Computed values

AgBi2S3F (010) surface (P21/m, monoclinic), 7.9 Å thick film; r2SCAN+D4 (remark: doubtful: it includes the strain energy of another functional's geometry); surface formation energy: 0.48 J/m^2
SrMgLaIn (P4mm, tetragonal); SevenNet-0 (machine-learned potential); frequency of the lowest Γ-point optical mode (negative values denote imaginary frequencies): 63.61 1/cm
Co4Ni4CuRu5 (Pm); DFT-r2SCAN; N(E) within ~0.4 eV of EF: 1.098 states/eV per atom; near-EF spin polarization: -24.85 %; maximum spin magnetic moment on a single atom: 2.028 μB
Ag2HPO4 (P3112, trigonal), Pt incorporated on the Ag sublattice (Pt_Ag) (5-fold site), 1 out of 6; DFT-PBEsol (remark: doubtful: the moment doesn't fit the electron count, so bands are partly filled on this k-mesh); total spin moment ms of the cell: 0.800 μB; maximum spin magnetic moment on a single atom: 0.170 μB
Bi3AsS3 (010) surface (P21/m, monoclinic), 6.2 Å thick film; DFT (LDA) (remark: doubtful: it includes the strain energy of another functional's geometry); surface formation energy: 0.74 J/m^2
MgGa2Te4 (101) surface (I-42m, tetragonal), 16.1 Å thick film; DFT-HSE06; nearest-neighbor distance averaged over all atoms: 2.618 Å; extent of the slab's atomic coordinates along the surface normal: 15.14 Å; closest atom–atom distance: 2.493 Å
Mg2Zn3STe4 (11-20) surface (R3m, rhombohedral), 8.6 Å thick film; DFT-r2SCAN; EA: 3.09 eV
MgIrCuAl (F-43m, cubic), Ni incorporated on the Ir sublattice (Ni_Ir), 1 out of 8; DFT-HSE06 (remark: doubtful); N(E) within ~0.4 eV of EF: 0.292 states/eV per atom
BaV2O6 (P21/c), (010) surface, 10.6 Å film; LDA+U (remark: doubtful: it includes the strain energy of another functional's geometry); surface formation energy: 0.81 J/m^2
Fe (Fm-3m, cubic), substitutional Li impurity (Li_Fe), 1 out of 27; PBEsol+DMFT; largest lasting magnetic moment of any d shell in the paramagnetic regime: 0.762 μB; max. instantaneous d moment: 1.963 μB
La2Co2GeSi (P4mm, tetragonal); PBEsol+DMFT; calculated energy band gap: 0.00 eV
AgCd2GaS4 (I-42m, tetragonal); BEEF-vdW; calculated largest Eg near the Fermi energy: 1.135 eV; calculated gap between the highest occupied and lowest unoccupied levels: 1.135 eV [expt.: AgCd2GaS4 (Pmn21): band gap 2.15 eV (300 K)]
YMn2Ge2 (I4/mmm, tetragonal); DFT-PBEsol; heat of formation: -0.53 eV per atom
L12 ZrPt3 (Pm-3m), (111) surface, 4.6 Å film; HSE12; N(E) within ~0.2 eV of EF: 0.583 states/eV per atom
VNiGa (P63/mmc, hexagonal); MACE-MPA-0 (machine-learned potential); K0: 149 GPa
NbMo2Se6 (Cm, monoclinic), two-dimensional crystal, 2-layer-thick film; rVV10; energy of cleavage: 0.53 J/m^2
L12 Ni3Ge, As incorporated on the Ge sublattice (As_Ge), 25% As-doped; DFT-HSE06 (remark: doubtful: the average over energy may be far from the value at the Fermi level itself, and can even change the other way); N(E) within ~0.4 eV of EF: 0.301 states/eV per atom
Sc3InAl2N6 (C2/m, monoclinic), neutral missing Al atom (v_Al), 36-atom host supercell; DFT-r2SCAN; average nearest-neighbor outward relaxation at the defect site: 0.183 Å; maximum host-atom displacement: 0.248 Å
TaNb2Mo3 (110) surface (P4/mmm, tetragonal), 6.8 Å thick film; DFT-r2SCAN; N(E) within ~0.2 eV of EF: 1.084 states/eV per atom
ordered Sc0.625Al0.375N (P-4, tetragonal), P incorporated on the N sublattice (P_N) (next to 2 Al and 2 Sc), 1 out of 16; DFT-HSE06; energy of substitution: 2.63 eV
Sc3CoAl5 (Amm2, orthorhombic); DFT (LDA); N(E) within ~0.4 eV of EF: 0.558 states/eV per atom
Zr5Sb3 (P63/mcm, hexagonal), neutral Sb self-interstitial (Sb_i), 48-site supercell, μ_Sb at the Sb-rich limit; r2SCAN+rVV10 (remark: doubtful: it includes the strain energy of another functional's geometry); ΔEf: -1.82 eV
AuZn2Ga (110) surface (P4/mmm, tetragonal), 12.3 Å thick film; HSE12; calculated energy band gap: 0.00 eV
Ba3Ga2Si4 (001) surface (C2/m, monoclinic), 8.8 Å thick film; r2SCAN+SOC; N(E) within ~0.2 eV of EF: 0.254 states/eV per atom
TaW2Mo4 (110) surface (I4mm, tetragonal), 4.5 Å thick film; DFT-PBEsol; surface formation energy: 3.18 J/m^2
Zr3TiO8 (Cmmm), Bi substituting for Zr (site 1 of 2), 1 in 6; DFT-r2SCAN (remark: doubtful); total spin moment ms of the cell: 0.500 μB; maximum spin magnetic moment on a single atom: 0.081 μB
V7Co6 (10-11) surface (R-3m, rhombohedral), 4.0 Å thick film; MEAM (force field); surface formation energy: 2.39 J/m^2
K3F2Br (100) surface (Immm, orthorhombic), 12.8 Å thick film; rev-vdW-DF2 (remark: doubtful: it includes the strain energy of another functional's geometry); surface formation energy: 0.36 J/m^2
Nb3W2Mo4 (P-3m1, trigonal); PET-MAD-S 1.6 (machine-learned potential); V/N: 16.5 Å³/atom
SnPt2Se6 (P-31m, trigonal), two-dimensional crystal, 1L nanosheet; r2SCAN+D3(BJ); conduction-band effective mass: 0.61 mₑ
NiAs-type NiTe; DFT-r2SCAN; N(E) within ~0.4 eV of EF: 0.625 states/eV per atom; modulus of rigidity (Hill average): 31.99 GPa; E_VRH: 87.22 GPa; elastic stiffness c11: 164.9 GPa; elastic stiffness c12: 95.43 GPa; elastic stiffness c13: 72.20 GPa
wolframite-type NiMoO4, Cu incorporated on the Ni sublattice (Cu_Ni), 1 out of 4; DFT-r2SCAN (remark: not the ground state); total spin moment ms of the cell: 7 μB; maximum spin magnetic moment on a single atom: 1.649 μB